orthorhombic PbAl₂Te₄ (space group Pccn), temperature: 300 | r2SCAN+rVV10 | lattice thermal conductivity in its best direction at 300 K by the Boltzmann equation in r2SCAN 0.58 W/(m K) | mean lattice thermal conductivity with one isotope of each element at 300 K by the Boltzmann equation in r2SCAN 0.36 W/(m K) | share of the heat-carrying phonons' scattering that is by four-phonon collisions at 300 K by the Boltzmann equation in r2SCAN 22.1 % | free path beyond which half of the heat is carried at 300 K by the Boltzmann equation in r2SCAN 1.9 nm | lattice thermal conductivity along a at 300 K by the Boltzmann equation in r2SCAN 0.58 W/(m K) | lattice thermal conductivity along b at 300 K by the Boltzmann equation in r2SCAN 0.29 W/(m K)
monoclinic Cs₂ZnSnTe₄ (space group C2/c), temperature: 300 | r2SCAN+rVV10 | lattice thermal conductivity in its best direction at 300 K by the Boltzmann equation in r2SCAN 0.30 W/(m K) | mean lattice thermal conductivity with one isotope of each element at 300 K by the Boltzmann equation in r2SCAN 0.26 W/(m K) | share of the heat-carrying phonons' scattering that is by four-phonon collisions at 300 K by the Boltzmann equation in r2SCAN 24.7 % | free path beyond which half of the heat is carried at 300 K by the Boltzmann equation in r2SCAN 7.6 nm | lattice thermal conductivity along a at 300 K by the Boltzmann equation in r2SCAN 0.28 W/(m K) | lattice thermal conductivity along b at 300 K by the Boltzmann equation in r2SCAN 0.28 W/(m K)
rhombohedral Be₂GaF₇ (space group R3̄), temperature: 300, grain: 20 | DFT-r2SCAN | lattice thermal conductivity in its best direction at 300 K by the Boltzmann equation in r2SCAN 4.38 W/(m K) | mean lattice thermal conductivity with one isotope of each element at 300 K by the Boltzmann equation in r2SCAN 4.29 W/(m K) | share of the heat-carrying phonons' scattering that is by four-phonon collisions at 300 K by the Boltzmann equation in r2SCAN 18.6 % | free path beyond which half of the heat is carried at 300 K by the Boltzmann equation in r2SCAN 10.6 nm | lattice thermal conductivity along a at 300 K by the Boltzmann equation in r2SCAN 4.38 W/(m K) | lattice thermal conductivity along b at 300 K by the Boltzmann equation in r2SCAN 4.38 W/(m K)
tetragonal AgAuGa₂Te₄ (space group I4̄), temperature: 300 | r2SCAN+rVV10 | lattice thermal conductivity in its best direction at 300 K by the Boltzmann equation in r2SCAN 0.58 W/(m K) | mean lattice thermal conductivity with one isotope of each element at 300 K by the Boltzmann equation in r2SCAN 0.56 W/(m K) | share of the heat-carrying phonons' scattering that is by four-phonon collisions at 300 K by the Boltzmann equation in r2SCAN 33.4 % | free path beyond which half of the heat is carried at 300 K by the Boltzmann equation in r2SCAN 6.9 nm | lattice thermal conductivity along a at 300 K by the Boltzmann equation in r2SCAN 0.58 W/(m K) | lattice thermal conductivity along b at 300 K by the Boltzmann equation in r2SCAN 0.58 W/(m K)
ruarsite (RuAsS) (space group P2₁/c), temperature: 300 | r2SCAN+rVV10 | lattice thermal conductivity in its best direction at 300 K by the Boltzmann equation in r2SCAN 38.52 W/(m K) | mean lattice thermal conductivity with one isotope of each element at 300 K by the Boltzmann equation in r2SCAN 36.86 W/(m K) | share of the heat-carrying phonons' scattering that is by four-phonon collisions at 300 K by the Boltzmann equation in r2SCAN 1.6 % | free path beyond which half of the heat is carried at 300 K by the Boltzmann equation in r2SCAN 125.8 nm | lattice thermal conductivity along a at 300 K by the Boltzmann equation in r2SCAN 35.22 W/(m K) | lattice thermal conductivity along b at 300 K by the Boltzmann equation in r2SCAN 32.14 W/(m K)
cubic Th₃P₄ (space group I4̄3d), temperature: 300 | DFT-r2SCAN | lattice thermal conductivity in its best direction at 300 K by the Boltzmann equation in r2SCAN 4.41 W/(m K) | mean lattice thermal conductivity with one isotope of each element at 300 K by the Boltzmann equation in r2SCAN 4.41 W/(m K) | share of the heat-carrying phonons' scattering that is by four-phonon collisions at 300 K by the Boltzmann equation in r2SCAN 4.4 % | free path beyond which half of the heat is carried at 300 K by the Boltzmann equation in r2SCAN 35.5 nm | lattice thermal conductivity along a at 300 K by the Boltzmann equation in r2SCAN 4.41 W/(m K) | lattice thermal conductivity along b at 300 K by the Boltzmann equation in r2SCAN 4.41 W/(m K)
tetragonal Be₂SnSiP₄ (space group I4̄) | DFT-r2SCAN | lattice thermal conductivity in its best direction at 300 K by the Boltzmann equation in r2SCAN 46.24 W/(m K) | rise in the lattice thermal conductivity in r2SCAN at 300 K with one isotope of each element 10.1 %
Cu3Au3Ta2Te8 (space group R3m), temperature: 300 | DFT-r2SCAN | lattice thermal conductivity in its best direction at 300 K by the Boltzmann equation in r2SCAN 1.84 W/(m K) | mean lattice thermal conductivity with one isotope of each element at 300 K by the Boltzmann equation in r2SCAN 1.81 W/(m K) | share of the heat-carrying phonons' scattering that is by four-phonon collisions at 300 K by the Boltzmann equation in r2SCAN 10.4 % | free path beyond which half of the heat is carried at 300 K by the Boltzmann equation in r2SCAN 96.1 nm | lattice thermal conductivity along a at 300 K by the Boltzmann equation in r2SCAN 1.79 W/(m K) | lattice thermal conductivity along b at 300 K by the Boltzmann equation in r2SCAN 1.79 W/(m K)
tetragonal CdZnSb₄ (space group P4₁), temperature: 300 | r2SCAN+rVV10 | lattice thermal conductivity in its best direction at 300 K by the Boltzmann equation in r2SCAN 4.12 W/(m K) | mean lattice thermal conductivity with one isotope of each element at 300 K by the Boltzmann equation in r2SCAN 3.83 W/(m K) | share of the heat-carrying phonons' scattering that is by four-phonon collisions at 300 K by the Boltzmann equation in r2SCAN 10.5 % | free path beyond which half of the heat is carried at 300 K by the Boltzmann equation in r2SCAN 214.9 nm | lattice thermal conductivity along a at 300 K by the Boltzmann equation in r2SCAN 4.12 W/(m K) | lattice thermal conductivity along b at 300 K by the Boltzmann equation in r2SCAN 4.12 W/(m K)
2H-MoS2 (space group P63/mmc), temperature: 300 | r2SCAN+D4 | lattice thermal conductivity in its best direction at 300 K by the Boltzmann equation in r2SCAN 100.22 W/(m K) | mean lattice thermal conductivity with one isotope of each element at 300 K by the Boltzmann equation in r2SCAN 79.49 W/(m K) | share of the heat-carrying phonons' scattering that is by four-phonon collisions at 300 K by the Boltzmann equation in r2SCAN 2.0 % | free path beyond which half of the heat is carried at 300 K by the Boltzmann equation in r2SCAN 163.6 nm | lattice thermal conductivity along a at 300 K by the Boltzmann equation in r2SCAN 100.22 W/(m K) | lattice thermal conductivity along b at 300 K by the Boltzmann equation in r2SCAN 100.22 W/(m K) [lab value: thermal conductivity 80 W/(m K) (in the basal plane, 295 K, time-domain thermoreflectance)]
hexagonal CaSe (space group P6₃/mmc), temperature: 300 | DFT-r2SCAN | lattice thermal conductivity in its best direction at 300 K by the Boltzmann equation in r2SCAN 8.89 W/(m K) | mean lattice thermal conductivity with one isotope of each element at 300 K by the Boltzmann equation in r2SCAN 8.48 W/(m K) | share of the heat-carrying phonons' scattering that is by four-phonon collisions at 300 K by the Boltzmann equation in r2SCAN 10.8 % | free path beyond which half of the heat is carried at 300 K by the Boltzmann equation in r2SCAN 23.5 nm | lattice thermal conductivity along a at 300 K by the Boltzmann equation in r2SCAN 7.52 W/(m K) | lattice thermal conductivity along b at 300 K by the Boltzmann equation in r2SCAN 7.52 W/(m K)
tetragonal Ga₂TeS₄ (space group I4/m), temperature: 300 | r2SCAN+rVV10 | lattice thermal conductivity in its best direction at 300 K by the Boltzmann equation in r2SCAN 8.22 W/(m K) | mean lattice thermal conductivity with one isotope of each element at 300 K by the Boltzmann equation in r2SCAN 6.60 W/(m K) | share of the heat-carrying phonons' scattering that is by four-phonon collisions at 300 K by the Boltzmann equation in r2SCAN 6.4 % | free path beyond which half of the heat is carried at 300 K by the Boltzmann equation in r2SCAN 70.1 nm | lattice thermal conductivity along a at 300 K by the Boltzmann equation in r2SCAN 5.61 W/(m K) | lattice thermal conductivity along b at 300 K by the Boltzmann equation in r2SCAN 5.61 W/(m K)
tetragonal TbMoN₃ (space group I4₁), temperature: 300 | DFT-r2SCAN | lattice thermal conductivity in its best direction at 300 K by the Boltzmann equation in r2SCAN 1.55 W/(m K) | mean lattice thermal conductivity with one isotope of each element at 300 K by the Boltzmann equation in r2SCAN 1.46 W/(m K) | share of the heat-carrying phonons' scattering that is by four-phonon collisions at 300 K by the Boltzmann equation in r2SCAN 12.0 % | free path beyond which half of the heat is carried at 300 K by the Boltzmann equation in r2SCAN 42.8 nm | lattice thermal conductivity along a at 300 K by the Boltzmann equation in r2SCAN 1.41 W/(m K) | lattice thermal conductivity along b at 300 K by the Boltzmann equation in r2SCAN 1.41 W/(m K)
monoclinic AgP₂ (space group P2₁/c), temperature: 300 | r2SCAN+rVV10 | lattice thermal conductivity in its best direction at 300 K by the Boltzmann equation in r2SCAN 1.54 W/(m K) | mean lattice thermal conductivity with one isotope of each element at 300 K by the Boltzmann equation in r2SCAN 1.14 W/(m K) | share of the heat-carrying phonons' scattering that is by four-phonon collisions at 300 K by the Boltzmann equation in r2SCAN 15.0 % | free path beyond which half of the heat is carried at 300 K by the Boltzmann equation in r2SCAN 12.5 nm | lattice thermal conductivity along a at 300 K by the Boltzmann equation in r2SCAN 0.79 W/(m K) | lattice thermal conductivity along b at 300 K by the Boltzmann equation in r2SCAN 1.15 W/(m K)
hexagonal delafossite CuScO₂, temperature: 300 | DFT-r2SCAN | lattice thermal conductivity in its best direction at 300 K by the Boltzmann equation in r2SCAN 29.79 W/(m K) | mean lattice thermal conductivity with one isotope of each element at 300 K by the Boltzmann equation in r2SCAN 24.04 W/(m K) | share of the heat-carrying phonons' scattering that is by four-phonon collisions at 300 K by the Boltzmann equation in r2SCAN 15.0 % | free path beyond which half of the heat is carried at 300 K by the Boltzmann equation in r2SCAN 110.6 nm | lattice thermal conductivity along a at 300 K by the Boltzmann equation in r2SCAN 20.34 W/(m K) | lattice thermal conductivity along b at 300 K by the Boltzmann equation in r2SCAN 20.34 W/(m K)
Sr3Ta2O8 (space group C2/c) | DFT-r2SCAN | lattice thermal conductivity in its best direction at 300 K by the Boltzmann equation in r2SCAN 4.46 W/(m K)